Computed values

Calculations on full-Heusler LiPd2Ge with MS2 yield a speed of sound for longitudinal waves of 4.47 km/s, a speed of sound (shear) of 1.81 km/s and a Debye characteristic temperature of 228 K. Measurements on it find a Debye temperature of 244 K (from the heat capacity's T³ term, on a polycrystal).
Calculations on Ba3Gd2P4S16 (Pbcn) with vdW-DF-cx yield a Gd spin magnetic moment m_s of 6.89 μB.